Calculated properties

According to PW91, B2 AlCo (space group Pm-3m) has a cell volume per atom of 11.6 Å3/atom.

According to LDA, CdMg5Te6 (space group C2) (+1% uniaxial strain along [010]) has a cell volume per atom of 25.8 Å3/atom.

Experimentally, FK (Fm-3m) has a volume of 19.11 Å³/atom (diffraction). At the PBE+D4 level, rock-salt FK shows a cell volume per atom of 19.5 Å3/atom.

Experiment gives unstrained CuSe (P63/mmc) a volume of 19.31 Å³/atom (diffraction). At the PBE+D3(BJ) level, CuSe (copper selenide) (space group P4/nmm) (+0.8% [110] uniaxial strain) shows a cell volume per atom of 18.1 Å3/atom.

As measured, HNaO (P21/m) has a volume of 10.98 Å³/atom (diffraction). According to SevenNet-0 (machine-learned potential), orthorhombic HNaO has a cell volume per atom of 11.3 Å3/atom.

According to PET-MAD-S 1.6 (machine-learned potential), AgGaSSe (space group I212121) (under biaxial strain of -3% in the (001) plane) has a cell volume per atom of 22.7 Å3/atom.

In experiments on Cu3Pd (Pm-3m), the volume is 12.56 Å³/atom (diffraction). At the PBE level, Cu3Au-type Cu3Pd shows a cell volume per atom of 13.0 Å3/atom.

At the PET-OMat-S (machine-learned potential) level, ScYAl2O6 (scandium yttrium aluminum oxide) (space group P-3m1) (under biaxial strain of -1% in the (0001) plane) shows a cell volume per atom of 11.2 Å3/atom.